Calculated properties

Within r2SCAN+rVV10, LaRhBN (P4/nmm) is found to have a volume of 13.9 Å3/atom.

Within r2SCAN, Cd4Zn3S5Te2 (R3m) (at 3 GPa) is found to have a volume of 24.1 Å3/atom.

Within r2SCAN, trigonal In3Al3NP5 (#156) (under uniaxial strain of +0.5% in the [1-100] direction) is found to have a volume of 21.4 Å3/atom.

Within r2SCAN, rhombohedral YCd2AsO6 (#146) is found to have a volume of 12.1 Å3/atom.

TiAu5 (Cmmm) (at 20 GPa) was studied in HSE06, where its volume equals 15.7 Å3/atom.

Within r2SCAN+D3(BJ)-ATM+SOC, orthorhombic ordered Al0.25Sc0.25In0.5N (#65) is found to have a volume of 11.2 Å3/atom.

orthorhombic silver antimonide Ag3Sb (#59) (+1.5% (010) biaxial strain) was studied in MS0, where its volume equals 19.1 Å3/atom. In experiments on unstrained Ag3Sb (Pmmn), the volume is 19.03 Å³/atom (diffraction).

orthorhombic intermetallic Co6Zn3Sn2Pb (#71) was studied in MACE-MPA-0 (machine-learned potential), where its volume equals 13.7 Å3/atom.

Within rVV10, monoclinic ordered BiSbS0.5Se0.5Te2 (#8) is found to have a volume of 32.4 Å3/atom.

tetragonal Ca4GeAs (#123) was studied in PET-OMat-S (machine-learned potential), where its volume equals 30.0 Å3/atom.

Within PBEsol, monoclinic InGa3N3As (#8) is found to have a volume of 14.6 Å3/atom.

Within HSEsol, tetragonal sodium aluminum vanadium oxide NaAlVO4 (#82) is found to have a volume of 14.3 Å3/atom.